Calculated properties

SrTm<sub>5</sub>MgS<sub>8</sub> (Immm, orthorhombic) by DFT-r2SCAN => polarization-dependent reflectance difference (555 nm) 5 points
Ag<sub>2</sub>Ni<sub>3</sub>Mn<sub>3</sub>FePd(AsO<sub>4</sub>)<sub>2</sub>(PO<sub>4</sub>)<sub>4</sub> (C2, monoclinic) by r²SCAN+U => volume per atom 11.6 Å3/atom
Li2MgB2 (R-3m) by r²SCAN+rVV10 => shear modulus 35 GPa, modulus of elasticity 85 GPa
Ca<sub>2</sub>Te<sub>7</sub>O<sub>16</sub> (C2, monoclinic) by DFT-HSE06 => calculated E<sub>g</sub>^dir 4.17 eV, calculated E<sub>gap</sub> with SO coupling 4.03 eV, density 4.67 g/cm3, energy above the convex hull of competing phases 68 meV atom⁻¹
K<sub>2</sub>Cu<sub>3</sub>(SeO<sub>3</sub>)<sub>4</sub> (P-1, triclinic), temperature: 300 by Boltzmann equation in the hybrid HSE06 => average phonon linewidth-to-frequency ratio at 300 K from the Boltzmann transport equation with HSE06 5.20 %, off-diagonal fraction κ<sub>OD</sub>/κ<sub>L</sub> at 300 K from phonon Boltzmann transport at the HSE06 level 37.00 %
CuZnS<sub>2</sub> (R3m, rhombohedral) by DFT-r2SCAN => shear modulus 29 GPa, modulus of elasticity 77 GPa
RuIr<sub>2</sub>O<sub>6</sub>(110) surface (P4<sub>2</sub>/mnm, tetragonal) by DFT-r2SCAN => γ<sub>surf</sub> 1.64 J m⁻²
Li<sub>2</sub>PtH<sub>3</sub> (Immm, orthorhombic) by DFT-r2SCAN => magnetization M 0.00 μ_B/atom
KNbO2 (R3m), temperature: 300 by Boltzmann equation in PET-MAD, on a structure that the potential relaxed and DFT didn't => mean lattice thermal conductivity κ<sub>L</sub> at 300 K (BTE, machine learning potential) 27.74 W/m·K, largest eigenvalue of the κ<sub>l</sub> tensor at 300 K (MLIP + BTE) 36.91 W/m·K, lattice thermal conductivity along the least conductive direction at 300 K (BTE, machine-learned potential) 9.40 W/m·K, lattice thermal conductivity anisotropy ratio κ<sub>max</sub>/κ<sub>min</sub> at 300 K (BTE, machine-learned potential) 3.93, average isotopically pure lattice thermal conductivity at 300 K (BTE, machine-learning potential) 28.25 W/m·K, MLIP-predicted mean relative line width of the phonon modes at 300 K from the Peierls-Boltzmann equation 0.60 %
CePd₆O₈ (No. 200) by DFT-r2SCAN => shear modulus 45 GPa, modulus of elasticity 124 GPa
Cu<sub>2</sub>GaRhO<sub>4</sub> (P-3m1, trigonal) by r²SCAN+U => magnetization M 0.00 μ_B/atom
AgAuSiSe<sub>3</sub> (Cc, monoclinic) by AMSET without the carriers' screening of phonons (r²SCAN's bands fitted to HSE06's, with spin-orbit coupling) => μ<sub>n</sub> at 600 K from AMSET 18 cm² V⁻¹ s⁻¹, maximum n-type power factor at 600 K (AMSET) 11.5 μW/(cm K²), n-type Seebeck coefficient S (10¹⁹ cm⁻³, 600 K, AMSET) -424 uV/K, zT_max (n-type, 600 K, assumed κ<sub>lat</sub>) 0.55, second-best-axis μ<sub>n</sub> at 600 K computed with AMSET 17 cm² V⁻¹ s⁻¹, Fröhlich scattering rate for electrons in the pristine material at 600 K 124.2 per ps
ScCuAl4 (P4/mmm) by phonons alone in PBEsol, at 300 K => electron mean free path at 300 K 16.7 nm
TlTmTe<sub>2</sub> (R-3m, rhombohedral), carriers: electrons by PBEsol, with HSE06's band energies => DOS effective mass m*<sub>d</sub> of electrons with HSE06 band energies 2.57 m₀
YGe<sub>3</sub> (Cmcm, orthorhombic) by DFT-PBEsol => B<sub>0</sub> 83 GPa
B<sub>2</sub>AsP(112) surface (P-4m2, tetragonal) by r²SCAN+rVV10 => valence band maximum below the vacuum level 5.55 eV
KTaO<sub>2</sub> (R3m, rhombohedral) by DFT-r2SCAN => ΔH<sub>f</sub> -2.27 eV/atom
Cu<sub>2</sub>ZnSiTe<sub>2</sub>S<sub>2</sub> (C2, monoclinic) by r²SCANh, of the electrons alone, at long wavelengths => refractive index anisotropy (Δn) 0.127, index of refraction (n) 2.803
TiNbTe<sub>4</sub> (P2/c, monoclinic) by r²SCAN+rVV10 => ΔH<sub>f</sub> -0.66 eV/atom
Sn<sub>4</sub>Si<sub>2</sub>TeSe<sub>2</sub>S<sub>5</sub> (P1, triclinic) by r²SCAN+rVV10 => magnetization M 0.00 μ_B/atom
CaLaY<sub>2</sub> (R-3m, rhombohedral) by DFT-r2SCAN (remark: the magnetic order is undecided) => magnetization M 0.11 μ_B/atom
Ca<sub>2</sub>Al<sub>3</sub>O<sub>6</sub> (I-43m, cubic), gap: HSE06, wavelength: 589, thickness: 500 by r²SCAN with independent particles and HSE06's gap => spread in the absorption edge across light polarizations 0.00 eV, α at λ = 589 nm 48.15 per μm, maximum theoretical power conversion efficiency (PCE) of a solar absorber layer 500 nm thick 19.2 %, ε<sub>∞</sub> (IPA) 3.76
3R-Nb<sub>2</sub>CS<sub>2</sub> by DFT-r2SCAN => volume per atom 16.5 Å3/atom; vs observed: volume 15.76 Å³/atom (diffraction)
MgCdS2 (R3m) by HSE06+D3 => calculated E<sub>g</sub>^dir 3.07 eV, density 3.61 g/cm3, energy above the convex hull of competing phases 63 meV atom⁻¹
spinel CdAl2O4 (Fd-3m) by DFT-r2SCAN => magnetization M 0.00 μ_B/atom
CeCmO<sub>4</sub> (P4/mmm, tetragonal), temperature: 300 by Boltzmann equation in r²SCAN (remark: without scattering by spins) => directionally averaged lattice contribution to the thermal conductivity at 300 K (DFT, r2SCAN) 11.5 W/m·K, 300 K lattice thermal conductivity (LTC) in the lowest-κ direction from r2SCAN Boltzmann transport calculations 11.16 W/m·K, r2SCAN Boltzmann-transport lattice thermal conductivity anisotropy (highest/lowest direction) at 300 K 1.05
PbSnS<sub>2</sub> (P2<sub>1</sub>/c, monoclinic), temperature: 300 by r²SCAN+rVV10 => maximum directional lattice thermal conductivity at 300 K from the Boltzmann transport equation with r2SCAN 1.62 W/m·K, average LTC at 300 K excluding isotope scattering, from r2SCAN Boltzmann transport calculations 1.33 W/m·K, fractional four-phonon contribution to the inverse lifetime of heat-carrying phonons at 300 K from Boltzmann transport theory at the r2SCAN level 8.8 %, Λ at κ<sub>cum</sub>/κ<sub>L</sub> = 0.5 (r2SCAN phonon BTE, 300 K) 20.9 nm, a-axis lattice thermal conductivity at 300 K (r2SCAN, phonon BTE) 1.62 W/m·K, κ<sub>lat</sub>,b (300 K, BTE, r2SCAN) 1.45 W/m·K; vs observed: PbSnS2 (alloy, Pnma): thermal conductivity 1.16 W/(m K) (in the basal plane, 295 K)
Bi<sub>8</sub>Zr<sub>3</sub>Ti<sub>5</sub>O<sub>28</sub> (P1, triclinic) by r²SCANh, of the electrons alone, at long wavelengths => index of refraction (n) 2.331, refractive index anisotropy (Δn) 0.038
HfAl<sub>4</sub>C<sub>4</sub> (R-3m, rhombohedral), temperature: 300 by DFT-r2SCAN => κ<sub>L</sub>,c(300 K) from DFT (r2SCAN) + phonon BTE 8.56 W/m·K
HfTaW<sub>2</sub>C (P4/mmm, tetragonal) by DFT-r2SCAN => B<sub>0</sub> 255 GPa
Pb<sub>2</sub>FeNbO<sub>6</sub> (I4mm, tetragonal) by r²SCAN+U => shear modulus 42 GPa, modulus of elasticity 110 GPa
Be<sub>4</sub>HfN<sub>4</sub> (P-3m1, trigonal) by r²SCANh => density 5.89 g/cm3, energy above the convex hull of competing phases 251 meV atom⁻¹